Simulation summary

maricite-type NaMnPO4, (100) biaxial strain, ε∥ = -1.5%, ε⊥ = 0 by DFT (r2SCAN) (remark: not the ground state; doubtful) → hole mass (harmonic mean over directions) 5.663 m_e
Hf5C2N3 [C2/m], -1.5% biaxial strain in the (001) plane by DFT (PBE) (remark: doubtful) → energy relative to the unstrained cell 10.21 meV/atom
orthorhombic InGa3As2Sb2 [Cmm2] by SevenNet-0 (machine-learned potential) (remark: without LO-TO splitting) → top optical phonon 195 cm-1
SnSiO4 [I41md] by MACE-MPA-0+D3(BJ) (machine-learned potential) → volume 10.1 Å³/atom
tetragonal LaCuGa3 [I-4m2] by DFT (LDA) → lattice constant a 4.168 Å, lattice constant c 10.35 Å, density 7.603 g/cm³, mean distance to the nearest neighbour 2.622 Å
trigonal Sc2InN3 [P-3m1], +1% biaxial strain parallel to (10-10) by HSEsol → calculated band gap 1.73 eV
La2PbHfO6 [R-3], at 2 GPa by DFT (PBE) → volume 16.2 Å³/atom
AgCu2Al [R3m] by DFT (PBEsol) → volume 13.5 Å³/atom
PtSi [P63mc] by DFT (PBE) → density 9.417 g/cm³, mean distance to the nearest neighbour 2.344 Å, lattice constant a 3.634 Å, lattice constant c 6.882 Å, shortest distance from Pt to another atom 2.344 Å; vs experiment: PtSi (MnP type, Pnma): density = 12.394 g/cm³ (X-ray density)
orthorhombic ZrGeO4 [Cmmm] by DFT (PBEsol) → density 5.663 g/cm³, mean distance to the nearest neighbour 1.942 Å, lattice constant a 6.538 Å, lattice constant b 6.679 Å, lattice constant c 3.060 Å, mean distance from the Zr site to its 6 nearest neighbours 2.077 Å
trigonal Cs2NaI3 [P-3m1] by RPBE+D3 (remark: without LO-TO splitting) → top optical phonon 127 cm-1
hexagonal ordered GaSe0.5S0.5 [P-6m2] by PBE+D3 → calculated smallest direct gap 1.001 eV
orthorhombic SrAl2ZrO6 [Imm2], +0.8% biaxial strain parallel to (001) by DFT (PBE) (remark: doubtful) → hole mass (harmonic mean over directions) 1.287 m_e
orthorhombic KGaOSe [Pmm2] by DFT (PBEsol) → lattice constant a 3.319 Å, lattice constant b 3.941 Å, lattice constant c 6.726 Å, density 3.846 g/cm³, mean distance to the nearest neighbour 2.213 Å
orthorhombic Au4In7Sb [Amm2], under 2 GPa pressure by LAK → density of states within about 0.4 eV of the Fermi level 0.319 states/eV per atom
beta-Si3N4 [P63/m], started as P63/m by DFT (PBEsol) → energy relative to the P31c structure -0.32 meV/atom
Hf2SSe3 [P3m1], -1.5% biaxial strain in the (0001) plane by LDA (VWN) → calculated band gap 0.00 eV; vs experiment: unstrained Hf2SSe3 (alloy, P-3m1): band gap = 1.35 eV (300 K, optical absorption edge)
tetragonal HfRuWN3 [I4mm] by revPBE (remark: doubtful: it includes the strain energy of another functional's geometry) → energy of formation -0.13 eV/atom
trigonal ordered Si0.5Ge0.25Sn0.25 [P3m1] by DFT (LDA) → density of states within about 0.2 eV of the Fermi level 0.187 states/eV per atom
HfTiS2Se2, sheet, uniaxial strain εxx = +0.8%, x ∥ shortest lattice vector by DFT (PBE) → transverse strain in the plane -0.165 %
trigonal ScGe2SbTe5 [P3m1] by rev-vdW-DF2 (remark: doubtful) → mean electron mass 0.25 m_e
hexagonal LuGaO3 [P6_3/mmc], +1% biaxial strain parallel to (0001) by DFT (PBEsol) → lowest optical phonon at the zone centre (negative if imaginary) 62.63 cm⁻¹
eta2-AlCu [C2/m], +3% biaxial strain in the (001) plane by DFT (r2SCAN) → density of states within about 0.2 eV of the Fermi level 0.198 states/eV per atom, mean in-plane stress, positive in tension 6.678 GPa
trigonal ordered In0.5Al0.5N [P3m1] by PBE0@PBE → calculated smallest direct gap 2.682 eV; vs experiment: In0.5Al0.5N (alloy, wurtzite, P63mc): optical gap = 2.56 eV (film, sputtered on sapphire, degenerate n-type 10^20-10^21 cm-3, Burstein-Moss shifted)